First-principles data

HSEsol gives baryte (BaSO4) a high-frequency dielectric constant of 2.71.
r²SCAN+U gives BaDy2CuO5 in #62 (remark: in its own antiferromagnetic order; 4f moments left out) a net magnetization of 0.00 μB per atom.
HSEsol gives Cu2CoSnS4 in I-42m an E_f of -0.57 eV atom⁻¹.
rVV10 predicts that chalcopyrite CuAlS2 has a modulus of elasticity in shear (isotropic) of 35.0 GPa, an isotropic modulus of elasticity E of 91.5 GPa, a ν (polycrystalline) of 0.310, an elastic stiffness constant C11 of 108 GPa, an elastic stiffness constant C12 of 63.6 GPa and an elastic stiffness constant C13 of 66.7 GPa.
revPBE gives defect stannite HgIn2Te4 an E_f of -0.30 eV atom⁻¹.
r²SCAN+D3 predicts that grossular (Ca3Al2Si3O12) has an ε(0) of 8.4. Experimentally, Ca3Al2Si3O12 (Ia-3d) has a static permittivity of 7.6 (grossularite garnet).
HSEsol predicts that columbite CoNb2O6 has an ε(0) of 22.6. In experiments on it, the static permittivity is 21.4 (298 K, component 22, at 5-500 kHz).
PBE0 predicts that triclinic CuWO4 in #2 (remark: in its own antiferromagnetic order) has a net magnetization of 0.00 μB per atom.
optB88-vdW gives B3 BeS a length of lattice vector a of 4.871 Å. As measured, it has a = 4.89 Å (zincblende, 298 K).
PBE0 gives EuZn2P2 in #164 a spin moment of europium of 6.89 μB.
r²SCAN0 gives Cs2HfF6 in #164 (remark: the highest of several in any direction) a νLO(Γ) of 544 1/cm.
r²SCAN0 predicts that alpha-MoO3 (remark: the highest polar mode's) has a TO phonon frequency at Γ of 1122 1/cm.
vdW-DF2 predicts that PrLuSe3 in #63 has a length of lattice vector a of 4.149 Å, a b lattice parameter of 13.538 Å and a c of 10.218 Å. Measurements on it find a = 4.005, b = 12.996, c = 9.865 Å (193 K, diffraction, on the paper's own axes).
r2SCAN predicts that hcp Ho (remark: 4f moments left out) has a net magnetization of 0.60 μB per atom. Experimentally, it has a saturation moment per atom of 10.34 μB (extrapolated to 0 K).
r²SCANh predicts that BiVO2(SeO3)2 in #14 has a mean atomic volume of 13.8 Å^3/atom. Measurements on it find a volume of 13.71 Å³/atom (293 K, diffraction).
PBE+D3 gives BaYb2CuO5 in #62 a length of lattice vector a of 12.033 Å, a b lattice parameter of 5.596 Å and a c of 7.133 Å. As measured, BaYb2CuO5 (Pnma) has a = 12.065, b = 5.615, c = 7.057 Å (diffraction, on the paper's own axes).